Calculated properties

Q: What does SevenNet-l3i5 (machine-learned potential) give for SnNiRhLaSb in #129?
A: The formation enthalpy is -0.76 eV/atom.

Q: What does MACE-MPA-0+D3(BJ) (machine-learned potential) give for K$_2$CsOCl in #127?
A: The formation enthalpy is -1.57 eV/atom.

Task: estimate the DFT (r2SCAN) result for BiSnCuTe$_3$ in #11.
Answer: formation enthalpy -0.16 eV/atom

Task: estimate the PET-OMAD-S (machine-learned potential) result for Zn4Sn3SiP8 in C2.
Answer: formation enthalpy -0.21 eV/atom

Task: estimate the DFT (r2SCAN) result for Ba2TaAs3 in Cmcm.
Answer: formation enthalpy -1.11 eV/atom

Task: estimate the PET-MAD-S 1.6 (machine-learned potential) result for Zn$_4$Ag$_4$Ba in #87.
Answer: formation enthalpy -0.12 eV/atom

Q: What does SCAN+rVV10 give for TiCu2 in Cmcm (remark: doubtful: it includes the strain energy of another functional's geometry)?
A: The formation enthalpy is -0.16 eV/atom.

Task: estimate the hybrid DFT (HSE06) result for Cs4CdHgTe4 in I222.
Answer: formation enthalpy -0.98 eV/atom

Task: estimate the DFT (PBEsol) result for Sr$_6$Te$_4$SSe in #12.
Answer: formation enthalpy -1.83 eV/atom

Task: estimate the DFT (r2SCAN) result for MoBa$_3$O$_6$ in #12.
Answer: formation enthalpy -2.79 eV/atom

Q: What does r2SCAN+rVV10 give for Al$_6$Ga$_2$Co in #71?
A: The formation enthalpy is -0.15 eV/atom.

Q: What does r2SCAN-L give for Rh$_3$Ru in #139?
A: The formation enthalpy is 0.03 eV/atom.

Q: What does DFT (PBEsol) give for GaAlInP$_3$ in #8?
A: The formation enthalpy is -0.22 eV/atom.

Q: What does r2SCAN+rVV10 give for Ge$_2$TeS$_6$ in #12?
A: The formation enthalpy is -0.20 eV/atom.

Task: estimate the DFT (PBEsol) result for ordered Sn$_{0.4}$Ge$_{0.6}$S$_{0.2}$Te$_{0.1}$Se$_{0.7}$ in #6.
Answer: formation enthalpy -0.31 eV/atom

Task: estimate the DFT-LDA result for σ-Ni2P2O7 in P21/c (remark: not the ground state; doubtful: it includes the strain energy of another functional's geometry).
Answer: formation enthalpy -1.82 eV/atom

Task: estimate the PET-MAD-S 1.6 (machine-learned potential) result for GaPt$_4$Sc$_5$ in #123.
Answer: formation enthalpy -1.18 eV/atom

Task: estimate the PET-OMat-S (machine-learned potential) result for Sr2Au3Zn4Sn in P-4m2.
Answer: formation enthalpy -0.50 eV/atom

Task: estimate the DFT-LDA result for As2SO in P-1.
Answer: formation enthalpy -0.48 eV/atom

Q: What does hybrid DFT (HSE06) give for NbV5W4 in P4/mmm (remark: doubtful: it includes the strain energy of another functional's geometry)?
A: The formation enthalpy is -0.06 eV/atom.

Task: estimate the r2SCAN+D3(BJ) result for ordered Mg$_{0.5}$Zn$_{0.375}$Cd$_{0.125}$Te in #5 (remark: doubtful: it includes the strain energy of another functional's geometry).
Answer: formation enthalpy -0.77 eV/atom

Task: estimate the vdW-DF3-opt2 result for Pd$_7$Ti in #139 (remark: doubtful: it includes the strain energy of another functional's geometry).
Answer: formation enthalpy -0.38 eV/atom

Task: estimate the PET-OMat-S (machine-learned potential) result for ordered Hf$_{0.8}$Zr$_{0.2}$C in #139.
Answer: formation enthalpy -0.99 eV/atom

Task: estimate the MS2 result for VY$_2$AsO$_8$ in #119.
Answer: formation enthalpy -2.87 eV/atom

Task: estimate the DFT (PBEsol) result for Mn$_2$VAs in #225.
Answer: formation enthalpy -0.30 eV/atom

Task: estimate the MS-PBEl result for Al$_5$CoRh$_4$ in #123 (remark: doubtful: it includes the strain energy of another functional's geometry).
Answer: formation enthalpy -1.08 eV/atom

Q: What does hybrid DFT (HSE06) give for PtF$_4$ in #109 (remark: doubtful: two programs disagree under PBEsol)?
A: The formation enthalpy is -1.32 eV/atom.
Experimentally, PtF4 (Fdd2) has a formation enthalpy of -681.2 kJ/mol (at 298 K, by solution calorimetry).

Q: What does r2SCAN+SOC give for Rh3Ga in Pm-3m?
A: The formation enthalpy is -0.27 eV/atom.

Q: What does MACE-MPA-0 (machine-learned potential) give for Zn$_4$Hg$_2$S$_2$Te$_3$Se in #8?
A: The formation enthalpy is -0.41 eV/atom.

Q: What does hybrid DFT (HSE06) give for Ti6Ga2Se in Fm-3m?
A: The formation enthalpy is -0.38 eV/atom.

Task: estimate the PET-MAD-S 1.6+D3(BJ) (machine-learned potential) result for ordered Al$_{0.5}$Ga$_{0.5}$GeS$_3$ in #149.
Answer: formation enthalpy -0.70 eV/atom

Task: estimate the MACE-MPA-0 (machine-learned potential) result for MnWVTi in #216.
Answer: formation enthalpy -0.12 eV/atom